DFT results

Zr2Nb3CN4 (Immm, No. 71) was studied in PBE, where its volume equals 12 Å3/atom.

Within PBEsol, In2S2Te (I41md) is found to have an electron effective mass m* of 0.20 m_0.

Ti2CN (Pmmn, No. 59) (uniaxial ε_[010] = +1.6%, ε_⊥ = 0) was studied in r2SCAN, where its mean NN distance equals 2.133 angstrom, its minimum distance from N to its nearest neighbors equals 2.151 angstrom and its maximum first-shell N–neighbour separation r_max equals 2.173 angstrom.

Experiment gives unstrained NbC (Fm-3m) a zone-centre TO phonon of 17 THz (zone-centre optical mode, TO and LO not distinguished). Within MEAM (force field), rock-salt NbC (biaxial ε_∥ = +1.6%, (001) plane) (remark: without LO-TO splitting) is found to have a highest-frequency Γ mode without LO–TO splitting of 561 cm^-1.

Experiment gives unstrained MnFeAs (P-62m) a volume of 13.38 Å³/atom (diffraction). Within PET-OMat-S (machine-learned potential), MnFeAs (P-62m, No. 189) (biaxial ε_∥ = +1%, (0001) plane) is found to have a volume of 13 Å3/atom.

InGaPAs (Pmm2, No. 25) was studied in GW (G0W0@PBE), where its calculated E_g (direct) equals 0.981 eV.

CsReN2F2 (C2/c, No. 15) was studied in PBEsol, where its volume equals 19 Å3/atom.

Ta2NbC3 (C2/m, No. 12) (atomic ordering with Immm symmetry) was studied in PBE, where its unit-cell edge length a equals 5.481 angstrom, its lattice constant b equals 9.499 angstrom, its unit cell dimension c equals 3.168 angstrom, its volumetric mass density equals 12.11 g/cm^3 and its mean NN distance equals 2.233 angstrom.

Within PBEsol, W4SSe7 (Cm, No. 8) is found to have a calculated VBM–CBM gap of 0.8 eV.

Within PBEsol, Ag3Hg (Pm-3m, No. 221) is found to have a density of electronic states g(E) within roughly 0.2 eV on either side of the Fermi level of 0.257 states/eV per atom, a mean Fermi speed of 13.21 10⁵ m/s, a Voigt–Reuss–Hill shear modulus of 28.14 GPa, a Young's modulus E in the Hill approximation of 77.77 GPa, a second-order elastic constant C11 of 129.8 GPa and a second-order elastic constant C12 of 99.75 GPa.

Measurements on NaTaO3 (orthorhombic perovskite, Pnma) find a formation enthalpy of -1378 kJ/mol (powder, 298 K, oxide melt solution calorimetry with thermochemical cycle). NaTaO3 (R-3) was studied in PBEsol, where its enthalpy of formation equals -2.7 eV/atom.

GaAlAs2 (Pmn21, No. 31) was studied in GW (G0W0@PBE), where its calculated VBM–CBM gap equals 1.8 eV.